AlGaN2 in R3m, +0.8% biaxial strain in the (0001) plane; DFT-HSE06; calculated minimum vertical band gap 3.841 eV
Mg2Cd3HgTe6 in P3m1; DFT-PBEsol (remark: without LO-TO splitting); ω_max(Γ) 268 1/cm
RhCu2Zn3 in P4/mmm; DFT-PBEsol; c33 161.3 GPa; c44 105.8 GPa; direction-averaged ωp 6.697 eV; basal-plane Drude plasma energy ħω_p 6.694 eV; intraband plasma frequency ωp (E ∥ c) 6.703 eV; ρ × λ (directional average) 9.900 10⁻¹⁶ Ω m²
Mo4Se3 in R-3m; DFT-r2SCAN (remark: doubtful: it includes the strain energy of another functional's geometry); heat of formation 0.10 eV/atom
GaAl2P2Sb in I-4m2; DFT-PBEsol (remark: without LO-TO splitting); ω_max(Γ) 412 1/cm
MgRhZn in Imma, in the MgAgZn lattice; DFT-PBEsol; N(E) within ~0.2 eV of EF 0.805 states/eV per atom; direction-averaged ωp 4.609 eV; ρ × λ (directional average) 11.58 10⁻¹⁶ Ω m²
CoNi2Fe3 in C2/m; SevenNet-0 (machine-learned potential); mean atomic volume 11.3 Å³ per atom
tantalum tetratelluride in P4/mcc, +1.6% uniaxial deformation along [001]; vdW-DF3-opt1; strain energy Es 1.815 meV atom⁻¹; uniaxial stress (tension positive) 1.543 GPa
Mg3SSeTe in Cm; DFT-HSE06; calculated E_gap 2.86 eV
Ti2Ru5Ir in Amm2; HSEsol; calculated E_gap 0.00 eV
Al2PAs in R3m; DFT-PBEsol; me* 0.31 mₑ
Ca2TeCl2 in P-3m1; DFT-HSE06; calculated E_gap 3.61 eV
NbPt3 in P4/mmm; DFT-PBEsol; θD from the mean sound velocity 318.6 K
Mg2InGa3O8 in R-3m; TASK; calculated minimum vertical band gap 4.705 eV
Rb4PbP2 in R-3m; DFT-PBEsol; c33 19.43 GPa; c44 5.87 GPa; Hill-averaged Poisson ratio 0.289; longitudinal sound speed in the polycrystalline material 2.448 km s⁻¹; transverse elastic wave velocity in the polycrystal 1.333 km s⁻¹; θD from the mean sound velocity 127.4 K
Sr2Co6AlGa3 in P-6m2; SevenNet-0 (machine-learned potential); transverse elastic wave velocity in the polycrystal 2.817 km s⁻¹; θD from the mean sound velocity 371.6 K
Sr2IrGa in R3m; WC+SOC (remark: doubtful); mean carrier speed at the Fermi energy 3.457 10⁵ m/s
LaRuIrP2 in I-4m2; DFT-PBEsol; mean atomic volume 17.4 Å³ per atom
Y6ZnAg in I4/mmm; MACE-MPA-0 (machine-learned potential); mean atomic volume 28.3 Å³ per atom
CS2 in Cmce, at 3 GPa; r²SCAN+D3(BJ) (remark: without LO-TO splitting); ω_max(Γ) 1578 1/cm [expt.: CS2 (Cmce) at ambient pressure: highest zone-centre phonon 1530 cm⁻¹ (ATR infrared)]
silver aluminium sulfide in P3m1, under biaxial strain of -0.8% in the (11-20) plane; DFT-r2SCAN; strain energy Es 1.313 meV atom⁻¹; half-trace of the in-plane stress tensor (compression negative) -1.427 GPa
TiZnIr2 in P4/mmm; DFT-PBEsol (remark: doubtful: the cell and its end members may not have kept one structure); ΔH_mix relative to TiIr3 (Pm-3m) and TiZn3 (Pm-3m) -90.66 meV atom⁻¹
Cu2ZnIn2Se4S in Cm; DFT-r2SCAN (remark: without LO-TO splitting); ω_max(Γ) 318 1/cm
ZnHgTi2O6 in R3; DFT-r2SCAN; lowest zone-centre optic mode frequency (negative when imaginary) 86.51 1/cm; ε∞ (isotropic average) 5.829; mean long-wavelength refractive index 2.414; signed birefringence (nε − nω) -0.195